Calculated properties

## ordered W0.5Mo0.5Te2 (P-6m2), (0001) in-plane biaxial strain of +1.5%
rev-vdW-DF2 results
theoretical smallest direct gap: 0.784 eV

## orthorhombic-I zirconium oxide (Pbca)
DFT (PBEsol) results
theoretical smallest direct gap: 3.544 eV
experiment: ZrO2 (monoclinic, P21/c): smallest direct gap 5.3 eV (electron energy loss spectroscopy)

## CsRbPb2Sn2O7 (P3)
PBE+D3 results
theoretical smallest direct gap: 2.949 eV

## ordered BaI0.25Cl1.75 (Pm)
HSE06@PBE results
theoretical smallest direct gap: 5.191 eV